In the lab, unstrained Ni0.5Pt0.5 (alloy, Fm-3m) shows an ordered moment of 0.28 μB (for Ni, magnetic diffuse neutron scattering).
Q: What does DFT-LDA give for PtNi (space group R-3m) (lattice fixed to that of IrPt)?
A: The density of states within about 0.2 eV of the Fermi energy is 1.766 states/eV per atom, the average v_F is 2.917 10⁵ m/s, the spin polarisation of the electronic states near the Fermi level is -68.24 % and the largest atomic spin magnetic moment is 0.770 Bohr magnetons.